DFT results

Boltzmann equation in PET-MAD, on a structure that the potential relaxed and DFT didn't predicts that Ga₃InN₄ [No. 156] (temperature: 300) has a mean lattice thermal conductivity at 300 K by the Boltzmann equation in a learned potential of 83.50 W/(m K), a lattice thermal conductivity in its best direction at 300 K by the Boltzmann equation in a learned potential of 96.20 W/(m K), a lattice thermal conductivity in its worst direction at 300 K by the Boltzmann equation in a learned potential of 58.11 W/(m K), a ratio of the best direction's lattice thermal conductivity to the worst's at 300 K by the Boltzmann equation in a learned potential of 1.66, a mean lattice thermal conductivity with one isotope of each element at 300 K by the Boltzmann equation in a learned potential of 93.22 W/(m K) and a mean width of the phonons, as a share of their frequency, at 300 K by the Boltzmann equation in a learned potential of 0.30 %. Experiment gives In0.25Ga0.75N (alloy, P63mc) a thermal conductivity of 2.8 W/(m K) (film, 608 nm, 295 K, time-domain thermoreflectance).
GGA-PBEsol gives Pd2Si [P-62m] a shear modulus of 57 GPa and a Young's modulus of 157 GPa.
r2SCAN+U gives Ta₂Mn₃O₈ [No. 15] (temperature: 300) a share of the heat-carrying phonons' scattering that is by four-phonon collisions at 300 K by the Boltzmann equation in r2SCAN+U of 7.2 % and a free path beyond which half of the heat is carried at 300 K by the Boltzmann equation in r2SCAN+U of 23.9 nm.
HSE predicts that K₆NaGeVO₈ [No. 4] has a theoretical band gap of 4.60 eV.
r²SCAN predicts that RhRuZrY₄N(001) surface [No. 107] has a surface energy of 0.80 J/m2.
r2SCAN+rVV10 predicts that InBiSe [No. 62] has a volume of 30.6 Å³/atom.
r²SCAN predicts that SnAl₂ZnN₄(112) surface [No. 121] (remark: may be polar) has a surface energy of 2.21 J/m2.
r²SCAN gives Co₂Y₂C₃ [No. 115] a net magnetic moment of 0.00 μB/atom.
HSE gives NbSI₂ [No. 1] a theoretical least direct gap of 1.38 eV.
HSE predicts that GaSiTe [No. 166] has a theoretical least direct gap of 1.50 eV.
r²SCAN gives HfY₂O₅(310) surface [No. 15] a surface energy of 0.99 J/m2.
r²SCAN predicts that Zn₄Pt [No. 87] has a root-mean-square Fermi velocity of 10.61 10⁵ m/s, a plasma frequency along a of 6.68 eV, a plasma frequency along b of 6.68 eV and a plasma frequency along c of 6.34 eV.
HSE gives ErOI [No. 129] (remark: 4f levels left out) a theoretical least direct gap of 4.62 eV.
GGA-PBEsol gives GaIn(101) surface [No. 123] a work function of 3.98 eV.
r²SCAN predicts that the (401) surface of Cs4Al2O4(O2) [C2/m] has a surface energy of 0.46 J/m2.
r²SCAN gives NdSBr [P21/c] a formation energy of -2.32 eV/atom.